Simulation summary

DFT (LDA) predicts that ScTiB4 in No. 191 ((1+1) SL) has a density of states within about 0.4 eV of the Fermi level of 0.255 states/eV per atom.
PET-OMAD-S (machine-learned potential) predicts that Y2Ir2In in No. 71 (-3% equibiaxial strain in (100)) has a lowest optical phonon at the zone centre (negative if imaginary) of 83.81 cm⁻¹.
DFT-PBEsol gives LaAlO3 in Imma a volume of 10.8 Å³/atom. When LaAlO3 (Pm-3m) is measured, the volume is 11.08 Å³/atom (diffraction).
DFT-r2SCAN predicts that Li2O in Fm-3m has a volume of 8.0 Å³/atom. Measurements on it find a volume of 8.26 Å³/atom (diffraction).
PET-OMAD-S (machine-learned potential) gives Ti3LiAl2 in No. 65 a lowest optical phonon at the zone centre (negative if imaginary) of 179.7 cm⁻¹.
EAM (force field) predicts that TiTaW2 in No. 47 has a volume of 16.7 Å³/atom.
HSE03 predicts that La2ZnHgHf2As6 in No. 6 has a calculated band gap of 0.00 eV.
BEEF-vdW predicts that TiSnTaSe6 in No. 156 (+2% equibiaxial strain in (10-10)) has a volume of 26.7 Å³/atom.
DFT (LDA) predicts that Ga2Al2NSb3 in No. 160 (remark: doubtful: it includes the strain energy of another functional's geometry) has a formation energy of 0.04 eV/atom.
HSE06+D3(BJ) gives VNICl3 in No. 2 a calculated smallest direct gap of 2.414 eV.
RS-DDH predicts that C2N2 in No. 61 (P = 3 GPa) has a calculated band gap of 7.31 eV.
rVV10 predicts that Ge2As2S2Te3 in No. 160 (remark: doubtful: two programs disagree under rVV10) has a hole mass (harmonic mean over directions) of 0.310 m_e.
Stillinger-Weber (force field) predicts that ordered CdS0.6Te0.4 in No. 119 (-2.25% uniaxial deformation along [001]) has a lowest optical phonon at the zone centre (negative if imaginary) of 51.92 cm⁻¹.
DFT-r2SCAN predicts that AgMnO2 in C2/m (-1% biaxial strain in the (100) plane) (remark: not the ground state) has a largest spin moment on one atom of 3.459 μB, an energy relative to the unstrained cell of 1.578 meV/atom and a mean in-plane stress, positive in tension of -1.997 GPa.
DFT-r2SCAN predicts that Ba2CN2BrI in No. 8 (P = 6 GPa) (remark: without LO-TO splitting) has a highest zone-center phonon of 2056 cm-1.
PET-OMat-S (machine-learned potential) gives KI2 in No. 12 a volume of 51.0 Å³/atom.